According to EAM (force field), NiPt₂Au₉ (#12) (+1.5% (001) biaxial strain) has a volume of 16.3 Å³ per atom.
According to r2SCAN, rubidium hexachlorostannate (#164) has a volume of 29.3 Å³ per atom. Measurements on Rb2SnCl6 (Fm-3m) find a volume of 28.94 Å³/atom (diffraction).
According to PET-OMat-S (machine-learned potential), BaAuGaSn₂ (#107) has a volume of 27.1 Å³ per atom.
According to optPBE-vdW, TaAgPtPd (I-4m2) has a volume of 16.3 Å³ per atom.
At the r2SCAN level, LaTaO4 (I41/amd) shows a volume of 16.5 Å³ per atom. When LaTaO4 (Cmc21) is measured, the volume is 13.63 Å³/atom (diffraction).
At the PBEsol level, SrCa2Zn2 (Cmmm) shows a volume of 30.4 Å³ per atom.
According to PBEsol, K₂PdO₃ (#12) has a volume of 13.8 Å³ per atom.
According to PET-OMat-S (machine-learned potential), Ti7MnGe4 (C2/m) has a volume of 15.7 Å³ per atom.
According to PET-OMat-S (machine-learned potential), germanium disulfide (#122) (external pressure of 2 GPa) has a volume of 23.1 Å³ per atom. Measurements on GeS2 (I-42d) at ambient pressure find a volume of 22.88 Å³/atom (diffraction).
According to LDA, Ni2CuIn (Pmmm) has a volume of 12.4 Å³ per atom.
According to PBEsol, cesium magnesium iodide (#194) has a volume of 39.8 Å³ per atom.
At the PET-MAD-S 1.6+D3(BJ) (machine-learned potential) level, GaAlSb₂ (#11) shows a volume of 28.9 Å³ per atom.